DFT-PBE predicts that Cd2Hg2S2TeSe (Pm) (2 + 2 superlattice) has a mean atomic volume of 29.8 Å3/atom.
PET-MAD-S 1.6 (machine-learned potential) predicts that ordered Ga0.5Al0.5P (R3m) has a mean atomic volume of 20.4 Å3/atom.
DFT-PBEsol gives TaVC2 (Imm2) a mean atomic volume of 10.3 Å3/atom.
DFT-PBEsol predicts that ordered Cd0.5Zn0.5O (P-4m2) has a mean atomic volume of 13.8 Å3/atom.
MACE-MPA-0 (machine-learned potential) gives HfTaNb2C4 (P-6m2) (superlattice, 1/1 stacking) a mean atomic volume of 13.4 Å3/atom.
DFT-PBE predicts that Cd3ZnS2Se2 (Pm) has a mean atomic volume of 26.3 Å3/atom.
DFT-r2SCAN predicts that chalcopyrite AgInSe2 has a mean atomic volume of 28.1 Å3/atom. Experimentally, it has a volume of 27.00 Å³/atom (diffraction).
DFT-PBE predicts that BaP2 (P6/mmm) has a mean atomic volume of 24.7 Å3/atom.